Ge7Si3 in R3m, pressurized to 1 GPa / PBE / average volume per atom 22.3 A^3/atom
HfZrNi2Sn2 in R3m, -2% [0001] uniaxial strain / LDA / average volume per atom 17.8 A^3/atom
Sn5Si3 in P3m1, under biaxial strain of -1.5% in the (0001) plane / PBEsol / average volume per atom 27.9 A^3/atom
YScN2 in P4/mmm, -1% [110] uniaxial strain / PBEsol / average volume per atom 12.8 A^3/atom
CaZrO3 in P4mm / SevenNet-0 (machine-learned potential) / average volume per atom 14.9 A^3/atom; vs experiment: CaZrO3 (Pm-3m): volume 12.99 Å³/atom (diffraction)
CoCr2O4 in F-43m, under biaxial strain of -1.5% in the (111) plane / PET-OMat-S (machine-learned potential) / average volume per atom 10.7 A^3/atom; vs experiment: unstrained CoCr2O4 (Fd-3m): volume 10.34 Å³/atom (diffraction)
WMoS2Se2 in P-6m2 / GFN1-xTB (tight binding) / average volume per atom 18.2 A^3/atom
Mg2ZnHgSTe3 in Pmm2, under biaxial strain of +0.5% in the (001) plane / r2SCAN / average volume per atom 29.9 A^3/atom
NaLaTi2O6 in P4/mmm, pressurized to 9 GPa / PBE / average volume per atom 11.4 A^3/atom
Au2CuSn3 in R-3c / SevenNet-0 (machine-learned potential) / average volume per atom 22.4 A^3/atom
Sc2InGaO6 in R3, -0.75% uniaxial strain along [11-20] / MACE-MPA-0 (machine-learned potential) / average volume per atom 11.7 A^3/atom
Ta2NbN3 in P-6m2 / PET-OMat-S (machine-learned potential) / average volume per atom 11.0 A^3/atom
HfZrNbN3 in I4mm, under biaxial strain of -1% in the (110) plane / MACE-MPA-0 (machine-learned potential) / average volume per atom 11.5 A^3/atom
B2 HfCo / r2SCAN / average volume per atom 15.8 A^3/atom; vs experiment: volume 15.84 Å³/atom (diffraction)
MoP2 in C2/m, +1% [010] uniaxial strain / PBEsol / average volume per atom 14.4 A^3/atom
GeSi5C2 in R3m / PBEsol / average volume per atom 14.4 A^3/atom
HfNiSi2 in Pmn21 / PBEsol / average volume per atom 13.8 A^3/atom
Ta3Al3C5 in P6_3/mmc, pressurized to 15 GPa / MACE-MPA-0 (machine-learned potential) / average volume per atom 10.7 A^3/atom
La2PdSi6 in Amm2 / PET-OMat-S (machine-learned potential) / average volume per atom 20.5 A^3/atom
Ga5Al3N8 in P3m1 / PET-OMat-S (machine-learned potential) / average volume per atom 11.3 A^3/atom
Au3Ni3Sn2 in P-6m2 / PBE / average volume per atom 16.8 A^3/atom
MgZnSe2 in P4/mmm / PBEsol / average volume per atom 19.8 A^3/atom
In5AlN6 in Cm / PET-OMAD-S (machine-learned potential) / average volume per atom 14.6 A^3/atom
PtCo2Al6 in P4/mmm, pressurized to 4 GPa / PBEsol / average volume per atom 15.2 A^3/atom
AuInSe2 in I4/mcm / LDA / average volume per atom 21.2 A^3/atom
Hg4Se3S in P-43m / r2SCAN (remark: doubtful) / average volume per atom 28.8 A^3/atom
KBS2 in Cm, pressurized to 5 GPa / PBEsol / average volume per atom 18.9 A^3/atom; vs experiment: KBS2 (R-3c) at ambient pressure: volume 24.41 Å³/atom (diffraction)
Ca2Ge in P6_3/mmc / PET-MAD-S 1.6 (machine-learned potential) / average volume per atom 26.3 A^3/atom; vs experiment: Ca2Ge (P63mc): volume 31.39 Å³/atom (diffraction)
Tl2SbBr in P-6m2 / rev-vdW-DF2 / average volume per atom 42.7 A^3/atom
Pb2ZrTiO6 in R3m, under biaxial strain of -1% in the (0001) plane / MACE-MPA-0+D3(BJ) (machine-learned potential) / average volume per atom 13.5 A^3/atom
Zn2SnGeO6 in R3, under biaxial strain of +1% in the (0001) plane / rigid-ion Morse (force field) / average volume per atom 10.6 A^3/atom
Ge2Sb2Te5 in Cm, under biaxial strain of -1% in the (001) plane / SevenNet-l3i5 (machine-learned potential) / average volume per atom 31.8 A^3/atom